| compound | symmetry | system | theory | result | expt. |
|---|---|---|---|---|---|
| MgMnZn2Cl8 | - | 2D form | PBE+U | highest spin magnetic moment among all atomic sites 4.616 μB | - |
| 4H-CdI2 | - | I-site Se (site 1 of 2), 1 in 16 | PBE+D3 | highest spin magnetic moment among all atomic sites 0.394 μB | - |
| Ba2LaRuO6 | R-3, rhombohedral | - | LDA | highest spin magnetic moment among all atomic sites 1.426 μB | Ba2LaRuO6 (P-1): ordered moment 1.96 μB (powder, for Ru, neutron diffraction) |
| Eu3Zn6AsP5 | P31m | - | PBEsol | highest spin magnetic moment among all atomic sites 6.680 μB; formation energy referenced to the P-3m1 phases of EuZn2P2 and EuZn2As2 2.155 meV atom⁻¹ | - |
| CeAgZnAs2 | P3m1 | - | PBE | highest spin magnetic moment among all atomic sites 0.896 μB | - |
| CuAlSnO4 | Imma, orthorhombic | - | PBEsol | highest spin magnetic moment among all atomic sites 0.103 μB | - |
| ordered CrI2.5Br0.5 | - | 2D form | vdW-DF2 | highest spin magnetic moment among all atomic sites 2.943 μB | - |
| Co3O4 | I41/amd, tetragonal | - | SCAN | highest spin magnetic moment among all atomic sites 2.551 μB | Co3O4 (spinel, Fd-3m): ordered moment 3.4 μB (for Co, neutron diffraction) |